S4SnZr [P-4m2, tetragonal] / DFT (PBEsol) / D_calc 4.450 g/cm^3 / mean NN distance 2.511 Å / a 4.350 Å / c-axis lattice parameter 6.670 Å / average S-site bond length (2 nearest neighbors) 2.511 Å
μ-Co6Nb7 / DFT (PBEsol) / D_calc 9.289 g/cm^3 / mean NN distance 2.514 Å / a 4.914 Å / c-axis lattice parameter 25.75 Å / average Co-site bond length (12 nearest neighbors) 2.638 Å
MnSn2Zr [Pmm2, orthorhombic], (100)-layered antiferromagnetic order / DFT (PBEsol) / D_calc 7.838 g/cm^3 / mean NN distance 2.863 Å
Pb2TiNbO6 [P4/mmm] / DFT (PBE) / D_calc 8.262 g/cm^3 / mean NN distance 2.157 Å / a 4.030 Å / c-axis lattice parameter 8.057 Å / average Ti-site bond length (6 nearest neighbors) 2.011 Å
C [Fd-3m] / DFT (r2SCAN) / D_calc 3.536 g/cm^3 / mean NN distance 1.542 Å / a 3.560 Å / average C-site bond length (4 nearest neighbors) 1.542 Å [measured: density = 3.52 g/cm³ (diamond, 300 K), a = 3.567 Å (diamond, natural diamond)]
FePt [Pm-3m, cubic] / DFT (r2SCAN) (remark: not the ground state) / D_calc 14.69 g/cm^3 / mean NN distance 2.641 Å / a 3.050 Å / average Pt-site bond length (8 nearest neighbors) 2.641 Å [measured: FePt (tetraferroplatinum, P4/mmm): density = 15.07 g/cm³]
CoPtNi2 [Pmmm] / DFT (PBE) / D_calc 12.59 g/cm^3 / mean NN distance 2.499 Å / a 2.620 Å / cell length b 3.580 Å / c-axis lattice parameter 5.223 Å / average Co-site bond length (12 nearest neighbors) 2.558 Å
WCr3O12 [Pm] / rVV10 / D_calc 4.534 g/cm^3 / mean NN distance 1.690 Å / a 4.110 Å / cell length b 3.524 Å / c-axis lattice parameter 13.45 Å / lattice parameter β (conventional cell) 90.27 °
Pt7Ge2Si2 [P3m1] / DFT (PBEsol) / D_calc 14.77 g/cm^3 / mean NN distance 2.449 Å / a 3.938 Å / c-axis lattice parameter 13.12 Å / Pt-site bond distance averaged over the first neighbor shell 2.887 Å
MgN2Si [P3m1, trigonal] / DFT (PBE) / D_calc 3.009 g/cm^3 / mean NN distance 1.793 Å / a 3.108 Å / c-axis lattice parameter 5.303 Å / Si-site bond distance averaged over the first neighbor shell 1.645 Å [measured: MgN2Si (Pna21): density = 3.12 g/cm³ (X-ray density, X-ray powder diffraction)]
MoReSe4 [P-6m2, hexagonal] / PBE+D3(BJ) / D_calc 8.521 g/cm^3 / mean NN distance 2.527 Å / a 3.264 Å / c-axis lattice parameter 12.63 Å / average Se-site bond length (3 nearest neighbors) 2.527 Å
Ag3Cd [I4/mmm, tetragonal] / DFT (LDA) / D_calc 10.83 g/cm^3 / mean NN distance 2.868 Å / a 4.064 Å / c-axis lattice parameter 8.094 Å / average Cd-site bond length (12 nearest neighbors) 2.870 Å
Zr2SiN4 [Cc] / DFT (PBE) / D_calc 5.213 g/cm^3 / mean NN distance 1.889 Å / a 6.850 Å / cell length b 10.55 Å / c-axis lattice parameter 5.796 Å / lattice parameter β (conventional cell) 125.8 °
FeSi-type CrSi, +3% (001) biaxial strain / DFT (PBEsol) / D_calc 5.403 g/cm^3 / mean NN distance 2.319 Å / smallest first-neighbour distance of chromium 2.319 Å / longest Cr–neighbour distance in the first coordination sphere 2.880 Å / lattice strain Δd/d_0 of the (001) planes -1.837 % [measured: unstrained CrSi (FeSi type, P213): density = 5.44 g/cm³]
rock-salt GaAs [Fm-3m] / DFT (PBEsol) (remark: doubtful) / D_calc 6.431 g/cm^3 [measured: GaAs (cubic, F-43m): density = 5.32 g/cm³ (298 K)]
Ta2TiCo9 [P-3m1] / DFT (PBE) / D_calc 11.03 g/cm^3 / mean NN distance 2.540 Å / a 5.112 Å / c-axis lattice parameter 6.257 Å / average Ti-site bond length (12 nearest neighbors) 2.545 Å
O6Pb4Zr [R-3c, rhombohedral] / DFT (PBEsol) / D_calc 9.451 g/cm^3 / mean NN distance 2.262 Å / a 10.09 Å / c-axis lattice parameter 12.15 Å / Pb-site bond distance averaged over the first neighbor shell 2.720 Å
GaN4ScY2 [P2/m, monoclinic] / DFT (PBEsol) / D_calc 5.839 g/cm^3 / mean NN distance 2.248 Å / a 5.681 Å / cell length b 3.255 Å / c-axis lattice parameter 5.767 Å / lattice parameter β (conventional cell) 111.7 °
B1 PbS / rev-vdW-DF2 / D_calc 7.456 g/cm^3 / mean NN distance 2.987 Å / a 5.974 Å / average Pb-site bond length (3 nearest neighbors) 2.987 Å [measured: density = 7.5 g/cm³ (cubic), a = 5.94 Å (300 K)]
S2Se2TaV [P3m1, trigonal] / PBE+D3(BJ) / D_calc 6.585 g/cm^3 / mean NN distance 2.454 Å / a 3.299 Å / c-axis lattice parameter 12.14 Å / average V-site bond length (6 nearest neighbors) 2.437 Å
NbTaW2 [C2/m, monoclinic], C2/m ordering, 44% unlike pairs / DFT (PBE) / D_calc 15.68 g/cm^3 / mean NN distance 2.785 Å / a 5.639 Å / cell length b 9.145 Å / c-axis lattice parameter 5.586 Å / lattice parameter β (conventional cell) 109.3 °
Co2Cu [P-6m2, hexagonal] / DFT (PBE) / D_calc 8.920 g/cm^3 / mean NN distance 2.463 Å / a 2.503 Å / c-axis lattice parameter 24.90 Å / average Cu-site bond length (12 nearest neighbors) 2.539 Å
Al3B5Si [Amm2, orthorhombic] / DFT (PBE) / D_calc 2.970 g/cm^3 / mean NN distance 1.972 Å / a 3.532 Å / cell length b 3.084 Å / c-axis lattice parameter 16.74 Å / average Si-site bond length (3 nearest neighbors) 1.973 Å
Al2CaGa2 [C2/m, monoclinic] / DFT (PBEsol) / D_calc 3.804 g/cm^3 / mean NN distance 2.684 Å / a 11.86 Å / cell length b 4.303 Å / c-axis lattice parameter 8.660 Å / lattice parameter β (conventional cell) 112.7 °
PdSi2Ti [Pmn2_1, orthorhombic] / DFT (PBEsol) / D_calc 5.774 g/cm^3 / mean NN distance 2.519 Å / a 3.451 Å / cell length b 5.515 Å / c-axis lattice parameter 6.360 Å / average Ti-site bond length (10 nearest neighbors) 2.703 Å
CaHf2O6Pb [P4/mmm, tetragonal] / DFT (PBE) / D_calc 8.274 g/cm^3 / mean NN distance 2.231 Å / a 5.836 Å / c-axis lattice parameter 4.126 Å / average Pb-site bond length (12 nearest neighbors) 2.939 Å
zinc-blende GaN [F-43m] / DFT (PBE) / D_calc 5.911 g/cm^3 / mean NN distance 1.969 Å / a 4.548 Å / minimum distance from Ga to any other atom 1.969 Å [measured: density = 6.095 g/cm³ (zincblende), a = 4.52 Å (cubic, 300 K)]
CsCl-type FeTi / DFT (PBEsol) / D_calc 6.933 g/cm^3 / mean NN distance 2.527 Å / a 2.918 Å / average Fe-site bond length (8 nearest neighbors) 2.527 Å [measured: density = 6.5 g/cm³ (298 K, as-cast), a = 2.978 Å (295 K, powder X-ray diffraction)]
CoHf4Ir7 [C2/m, monoclinic] / DFT (PBEsol) / D_calc 18.38 g/cm^3 / mean NN distance 2.653 Å / a 8.773 Å / cell length b 5.185 Å / c-axis lattice parameter 8.968 Å / lattice parameter β (conventional cell) 110.2 °
Hg2Mg5SeTe6 [Imm2, orthorhombic] / DFT (r2SCAN) / D_calc 4.905 g/cm^3 / mean NN distance 2.742 Å / a 4.555 Å / cell length b 31.82 Å / c-axis lattice parameter 6.387 Å / average Mg-site bond length (4 nearest neighbors) 2.759 Å
Pb2ZrTiO6 [P4/mmm] / DFT (PBEsol) / D_calc 8.176 g/cm^3 / mean NN distance 2.140 Å / a 4.055 Å / c-axis lattice parameter 8.024 Å / average Zr-site bond length (6 nearest neighbors) 2.054 Å
Al2AsGaP2 [P3m1, trigonal] / DFT (PBE) / D_calc 3.316 g/cm^3 / mean NN distance 2.401 Å / a 3.947 Å / c-axis lattice parameter 9.671 Å / average Al-site bond length (4 nearest neighbors) 2.411 Å